formula; space group; system; method; result; observed
ZrHf2S6; -; ultrathin sheet; DFT-LDA; calculated energy band gap 0.99 eV; -
K2PdCl4; #123; +3.6% (100) biaxial strain, out-of-plane dimension fixed; HSE06 hybrid DFT; calculated min. direct gap 2.940 eV; unstrained K2PdCl4 (P4/mmm): optical gap = 1.83 eV (single crystal, 8 K, optical absorption)
ZrPtSe3Te; -; ultrathin sheet, ε_biax = -1% in plane; DFT (PBEsol); "density of states N(E) averaged over approximately EF ± 0.2 eV 0.275 states/eV per atom; elastic strain energy 2.052 meV/atom; mean in-plane stress (σxx + σyy)/2 (negative in compression) -0.738 N/m"; -
alpha-quartz GeO2; #154; +1% equibiaxial strain in (0001); HSE06@PBE; calculated energy band gap 5.26 eV; unstrained GeO2 (hexagonal, quartz type, P3121): band gap = 6.6 eV
Pb2ZrHfO6; P4mm; -; DFT-LDA; directional harmonic mean hole mass ⟨1/mh*⟩⁻¹ 0.561 m_e; -
spinel V3O4; -; +2.4% equibiaxial strain in (001); AM05; "density of states N(E) averaged over approximately EF ± 0.4 eV 0.867 states/eV per atom; spin polarization P close to the Fermi level 61.75 %; highest spin moment of any atom 2.179 μB"; -
HfZrN2; Pmmn; -; PET-OMat-S (machine-learned potential); formation energy from the elements -1.78 eV per atom; -
Hf4CrN5; #87; -3% (001) biaxial strain, out-of-plane dimension fixed; MACE-MPA-0 (machine-learned potential); "elastic strain energy 40.41 meV/atom; mean in-plane normal stress in the tension-positive convention -21.78 GPa"; -
ZrTiSiGe; #47; +2% [001] uniaxial strain; r2SCAN meta-GGA; atomic volume 17.3 Å^3/atom; -
RbGeBr3; #221; at the lattice parameters of RbSnBr3; DFT (PBE); calculated min. direct gap 1.265 eV; -
NaCaCrF6; #163; -; r2SCAN meta-GGA; net magnetic moment μ 0.33 μB per atom; -
Zr2TiSSe5; #8; -; r²SCAN+D3(BJ); "shortest S–X distance (X in the first shell) 2.433 Å; maximum distance from S to its first-shell neighbors 2.545 Å"; -